DFT results

formula, space group, case, observed, functional, remark, volume [Å³ per atom]
chalcopyrite silver aluminum selenide, -, under biaxial strain of +1% in the (001) plane, unstrained AgAlSe2 (I-42d): volume = 23.83 Å³/atom (diffraction), SevenNet-l3i5 (machine-learned potential), -, 25.5
Ge₅SiY₆, C2, -, -, SevenNet-l3i5 (machine-learned potential), -, 22.8
AsCdP, C2, under an applied pressure of 2 GPa, -, r²SCAN, -, 20.7
Al₂CrFe₅, I4/mmm, -, -, GGA-PBEsol, -, 11.0
CuGaSe₃Zn, Cm, ordered Cm structure with 57% unlike-atom pairs, -, GGA-PBEsol, -, 21.9
Mg₇P₃, P6₃mc, -, -, r²SCAN, -, 19.6
L10 NiFe, P4/mmm, +0.75% uniaxial strain along [110], unstrained NiFe (P4/mmm): volume = 11.49 Å³/atom (diffraction), r²SCAN, -, 11.2
S₅SnTeW₂, Cm, -, -, PET-MAD-S 1.6+D3(BJ) (machine-learned potential), doubtful: it relaxed to a cell whose proportions differ from the given one's by over 8%, 21.3